DFT results

Cd4Se3Te, two-dimensional structure; PBEsol+SOC (remark: doubtful: it includes the strain energy of another functional's geometry); E_f -0.30 eV atom⁻¹
La2Mn2O5 in Pbam; r2SCAN; atomic volume 12.9 Å³ per atom
In3Ga4AlN8 in Pm; TASK; direction-averaged hole mass mh (harmonic mean) 0.501 m_0; median optical excitation energy 8.207 eV
Co3CuInBi in P3m1; N12; net magnetization 0.19 μB per atom
Se in C2/c, (001) plane strained biaxially by -0.5%; HSE06+D3(BJ); calculated lowest direct bandgap 1.820 eV; vs lab value: unstrained Se (P3221): smallest direct gap 1.95 eV (at an unstated temperature)
MgPbSnSe3 in P3m1; r2SCAN; mass density 6.288 g/cm^3; mean nearest-neighbour (NN) spacing 2.907 Å; lattice constant a 4.161 Å; c 10.34 Å; average Se-site bond length (6 nearest neighbors) 2.961 Å
CsClF6 in R-3m; PBEsol; elastic Debye temperature θD 128.1 K
AgAlTe2 in I-42d, (100) plane strained biaxially by +3%, remaining dimensions unchanged; HSE06; electron effective mass 0.13 m_0
SrMgPd4Sn2 in R-3m; optB88-vdW (remark: doubtful: it includes the strain energy of another functional's geometry); E_f -0.69 eV atom⁻¹
CdGeI4 in C2/m, at a pressure of 6 GPa; HSE06; calculated VBM–CBM gap 2.24 eV
MgBe3Ge4P8 in C2, (001) plane strained biaxially by -1.5%; HSE06; lattice constant a 7.361 Å; length of lattice vector b 10.41 Å; c 7.545 Å; mass density 3.385 g/cm^3; mean nearest-neighbour (NN) spacing 2.210 Å; minimum first-shell coordination distance d_min of P 2.126 Å
Cs2PbF2Cl4 in I4/mmm; r2SCAN; electron effective mass 0.72 m_0
MgCd4S3Te2 in R3m; HSE06; calculated VBM–CBM gap 1.03 eV
Si3ZrO8 in P-42m; M06-SX; calculated VBM–CBM gap 6.30 eV
WMo2CrC4 in Imm2, ordered, space group Imm2, 67% unlike pairs; MACE-MPA-0 (machine-learned potential); bulk elastic modulus 368 GPa
HfPdCuIn in F-43m; RPA@r²SCAN; E_f -0.48 eV atom⁻¹
CsKNa2Cd4P4 in I4mm, same cell size and shape as CsKNa2Mg4P4; HSE06; calculated lowest direct bandgap 0.890 eV
TiNi4S4 in I-42m; AM05; E_f -0.56 eV atom⁻¹
TiTa2Al2 in P4/mbm; r2SCAN; calculated VBM–CBM gap 0.00 eV
SiPd2 in I4/mmm; PBEsol; atomic volume 13.8 Å³ per atom; vs lab value: SiPd2 (P-62m): volume 13.94 Å³/atom (diffraction)
V6N in P-31m, on the lattice of Mn6N; OFR2; density of states N(E) averaged over approximately EF ± 0.2 eV 1.201 states/eV per atom
Ga3B3As4Sb2 in P3m1; PET-MAD-S 1.6 (machine-learned potential); atomic volume 19.6 Å³ per atom
otavite (CdCO3) in R-3c; r2SCAN; direction-averaged hole mass mh (harmonic mean) 1.657 m_0
rhombohedral BiFeO3 in R3c, +6.75% shear strain between [1-100] and [0001]; LDA; net magnetization 0.00 μB per atom; vs lab value: BiFeO3 (perovskite): saturation moment per atom 0.01 μB (in a saturating field, 5 K, weak ferromagnetism of canted antiferromagnet, epitaxial film, SQUID magnetometry)
C4Cl3CoO4Pb in R3; r²SCAN+D3(BJ); lowest optical phonon frequency at Γ (imaginary shown as negative) 45.98 cm-1
Nb3Au in P4/nmm, on the lattice of Nb3Cu; HSE12; density of states N(E) averaged over approximately EF ± 0.2 eV 0.600 states/eV per atom
MnSeO4 in Cmcm; PBEsol; atomic volume 13.0 Å³ per atom; vs lab value: MnSeO4 (Pnma): volume 13.39 Å³/atom (diffraction)
CsMg4PAs2 in P4/mmm; AM05 (remark: without LO-TO splitting); highest Γ-point phonon frequency 317 cm-1
CdBiSeS in R3m; PET-OMat-S (machine-learned potential); E_f -0.31 eV atom⁻¹
MgIr2Ga2 in P4/mbm; optB88-vdW; density of states N(E) averaged over approximately EF ± 0.2 eV 0.259 states/eV per atom
Au3Cu2 in R-3m, same cell size and shape as Pd3Cu2; PBEsol; C33 411.0 GPa; C44 40.33 GPa; VRH Poisson's ratio 0.402; polycrystalline longitudinal sound velocity 4.678 km/s; aggregate shear-wave velocity VS 1.897 km/s; elastic Debye temperature θD 269.2 K
V2CrMn in Fm-3m; SOGGA11; bulk elastic modulus 199 GPa